We ran evGW0@r2SCAN on In3GaSe4 (R3m, rhombohedral) and found that its calculated smallest direct gap is 1.325 eV. We ran DFT (LDA) on Al2AsSb (P3m1) and found that its reciprocal of the direction-averaged inverse hole effective mass is 0.234 m0, its G_VRH is 33.63 GPa, its Young's modulus (Voigt–Reuss–Hill average) is 85.90 GPa, its elastic modulus C11 is 113.2 GPa and its elastic modulus C12 is 43.74 GPa. When Sr3Cu2O5 (Immm) is calculated with MACE-MPA-0 (machine-learned potential), the bulk modulus is 102 GPa. When Cs2ZrCl6 (P-3m1, trigonal) (uniaxial ε_[1-100] = +1.5%, ε⊥ = 0) is calculated with DFT-HSE06, the calculated smallest direct gap is 5.073 eV, the energy relative to the unstrained structure is 0.505 meV per atom and the σ (uniaxial, tension positive) is 0.318 GPa. In the lab, Cs2ZrCl6 (Fm-3m) shows an optical gap of 4.77 eV (nanostructure, UV-visible absorption onset). We ran DFT-PBEsol on BaSrW2O8 (I-4m2) and found that its volume is 17.9 Å³/atom. When CdMg5S5Se (P3m1) is calculated with DFT-r2SCAN, the lowest ω_opt(Γ) (< 0 if imaginary) is 35.23 cm^-1, the average ε∞ is 4.090, the direction-averaged n(0) is 2.022 and the optical anisotropy Δn (ne − no) is -0.003. We ran DFT-PBEsol on Sc3RhIn3Si2 (P-62m) and found that its lowest ω_opt(Γ) (< 0 if imaginary) is 107.9 cm^-1, its e-ph resistivity at 300 K (I ∥ ab) is 30.30 μΩ·cm, its c-axis electron-phonon resistivity at 300 K is 35.52 μΩ·cm, its electron-phonon coupling strength λ is 0.220 and its electron mean free path at 300 K is 9.505 nm. When Pb3Si5 (I-42m, tetragonal) is calculated with DFT-PBEsol, the volume is 26.7 Å³/atom. When BaBi (P-6m2, hexagonal) is calculated with DFT (LDA), the E_f is -0.90 eV atom⁻¹. We ran vdW-DF3-opt1 on HfO2 (P42/nmc) (at 2.5 GPa) and found that its calculated bandgap energy is 4.61 eV. Measurements on HfO2 (phase not stated) at ambient pressure find a band gap of 5.8 eV (approximate). We ran SCAN on LuRhAu2 (P4/mmm, tetragonal) and found that its volume is 17.0 Å³/atom. We ran DFT-PBEsol on CsRbCaCl4 (I4mm, tetragonal) ((001) biaxial strain, ε∥ = +2.4%, ε⊥ = 0) (remark: without LO-TO splitting) and found that its maximum zone-center phonon frequency (no LO-TO splitting) is 244 cm^-1. We ran DFT-r2SCAN on NiSi (Pmmn, orthorhombic) (shear strain of +3.38% between the [001] and [010] directions) (remark: without LO-TO splitting) and found that its maximum zone-center phonon frequency (no LO-TO splitting) is 424 cm^-1. Experimentally, NiSi (Pnma) has a highest zone-centre phonon of 398 cm⁻¹ (film, Raman scattering at room temperature). We ran DFT-HSE06 on ScRh2Si2 (I4/mmm, tetragonal) (fixed ScCu2Si2 cell) and found that its D(E) averaged from about 0.2 eV below to about 0.2 eV above EF is 0.315 states/eV per atom. We ran r2SCAN+D3(BJ) on InGa3AsSb3 (Pm, monoclinic) and found that its E_f is -0.22 eV atom⁻¹. When Zn2LaSi2 (P4/mmm) (on the lattice of Mg2LaSi2) is calculated with DFT-HSE06, the calculated bandgap energy is 0.00 eV. We ran r2SCAN+rVV10 on KAg2VO4 (I-42m, tetragonal) (remark: doubtful: it relaxed to a cell whose proportions differ from the given one's by over 8%) and found that its volume is 14.8 Å³/atom. We ran PET-MAD-S 1.6 (machine-learned potential) on zinc-blende AlAs (F-43m, cubic) and found that its average lattice thermal conductivity at 300 K is 93.73 W/(m K) and its κl,avg (300 K, no isotope scattering) is 93.73 W/(m K). As measured, it has a thermal conductivity of 98 W/(m K) (300 K). We ran DFT-HSE06 on CaNiSn3 (I4mm, tetragonal) and found that its volume is 23.7 Å³/atom. We ran DFT-r2SCAN on Cr2In (I4/mmm, tetragonal) and found that its E_f is 0.44 eV atom⁻¹. When SnBi2Te4 (R-3m, rhombohedral) is calculated with DFT-HSE06, the calculated bandgap energy is 0.83 eV. We ran rMS-RPBEl on AgTlSe2 (R-3m, rhombohedral) and found that its D(E) averaged from about 0.2 eV below to about 0.2 eV above EF is 0.668 states/eV per atom and its average Fermi velocity is 5.270 10⁵ m/s. When chalcopyrite MgSiN2 (I-42d, tetragonal) (ε_[110] = +4.5%, uniaxial) is calculated with GLLB-SC, the calculated smallest direct gap is 6.664 eV. Measurements on MgSiN2 (Pna21) find a smallest direct gap of 6.35 eV (film, optical transmittance). When In4Al2AsBi5 (P3m1, trigonal) (fixed In4Al2AsSb5 cell) is calculated with TASK, the calculated bandgap energy is 0.00 eV. When MgAg4Zn2Ga (P4/mmm) is calculated with DFT-HSE06 (remark: doubtful: it relaxed to a cell whose proportions differ from the given one's by over 8%; without LO-TO splitting), the maximum zone-center phonon frequency (no LO-TO splitting) is 239 cm^-1. When Ti2Ag3 (C2/m, monoclinic) is calculated with DFT-PBEsol (remark: doubtful: two programs disagree under PBEsol), the magnetic moment is 0.41 μ_B/atom. When Cu2CdSiS2Te2 (C2, monoclinic) (ε_[001] = -2%, uniaxial) is calculated with DFT-r2SCAN (remark: without LO-TO splitting), the maximum zone-center phonon frequency (no LO-TO splitting) is 467 cm^-1. When CsZnTlF4 (I4mm) is calculated with DD-r2SCANH+SOC, the calculated smallest direct gap is 7.110 eV. We ran DFT (LDA) on Sn2Ge2S2TeSe (Pm, monoclinic) and found that its volume is 23.7 Å³/atom. We ran MS1 on IrRhAl2 (Fm-3m, cubic) and found that its volume is 13.3 Å³/atom. When Hg4S3Te (P3m1) is calculated with DFT-r2SCAN (remark: without LO-TO splitting), the maximum zone-center phonon frequency (no LO-TO splitting) is 272 cm^-1. We ran AM05 on Sr5Ga (P4/mmm, tetragonal) and found that its E_f is -0.10 eV atom⁻¹.